Task: estimate the optB86b-vdW result for fluorite-type Al₂Pt (remark: doubtful: it includes the strain energy of another functional's geometry).
Answer: formation energy -0.88 eV/atom
Experimentally, it has a formation enthalpy of -252 kJ/mol (quoted from the de Boer and Pretorius compilations).

Task: estimate the optB88-vdW result for a sheet of Sb2S3 [R-3m] (3 layers).
Answer: electron affinity 5.66 eV

Task: estimate the rev-vdW-DF2 result for a two-dimensional crystal of FePS₃ [#12] (2 layers).
Answer: mean distance to the nearest neighbour 2.130 Å, height between the outermost atoms 9.434 Å and mean spacing of the layers 6.302 Å

Task: estimate the LDA result for FeNi₆Pt [#123] (remark: doubtful: it includes the strain energy of another functional's geometry).
Answer: formation energy -0.05 eV/atom

Task: estimate the PBEsol result for ordered AlP₀.₅As₀.₅ [#160].
Answer: formation energy -0.50 eV/atom

Q: What does PBE give for C49-Si₂Ti?
A: The density of states within about 0.4 eV of the Fermi level is 0.282 states/eV per atom.

Task: estimate the r2SCAN+SOC result for Bi₂In₂Ni₃(001) [#12] (5.2 Å film).
Answer: calculated band gap 0.00 eV

Task: estimate the r2SCAN+D3(BJ) result for Sb_Sn in alpha-OSn (25% Sb).
Answer: lattice constant a 3.758 Å, lattice constant c 4.585 Å, mean distance from the doped site to its 4 nearest neighbours 2.167 Å and change in volume per atom -5.996 %